First-principles data

Co3Cu3NiZn in #187, under an applied pressure of 2 GPa / MACE-MPA-0 (machine-learned potential) / average volume per atom 11 A^3/atom
Ag2AlAu in #156, under an applied pressure of 2.5 GPa / PBEsol / average volume per atom 16 A^3/atom
Al3InN4 in #8, +1% [001] uniaxial strain / PBE+D3(BJ) / average volume per atom 12 A^3/atom
B1 lanthanum arsenide, under an applied pressure of 3 GPa / PET-OMat-S (machine-learned potential) / average volume per atom 28 A^3/atom [experiment: LaAs (Fm-3m) at ambient pressure: volume 29.09 Å³/atom (diffraction)]
AlAsBSb in #156 / PBEsol / average volume per atom 20 A^3/atom
C2NbTi in #123 / PBE / average volume per atom 11 A^3/atom
GeHf2Mg4N8Si in #1 / PBEsol / average volume per atom 13 A^3/atom
BiKO6Ti2 in #25 / SevenNet-l3i5 (machine-learned potential) (remark: doubtful: it relaxed to a cell whose proportions differ from the given one's by over 8%) / average volume per atom 14 A^3/atom
Ge2SSe3Sn2 in #6, under an applied pressure of 1 GPa / rev-vdW-DF2 / average volume per atom 24 A^3/atom
Si4Ta3Zr in #25 / PET-OMAD-S (machine-learned potential) / average volume per atom 16 A^3/atom
GeO8Zr3 in #115 / MACE-MPA-0+D3(BJ) (machine-learned potential) / average volume per atom 11 A^3/atom [experiment: GeO8Zr3 (I-42m): volume 10.91 Å³/atom (diffraction)]
GeSb2Se2Te2 in #166, (0001) plane strained biaxially by +1.5% / PBEsol / average volume per atom 27 A^3/atom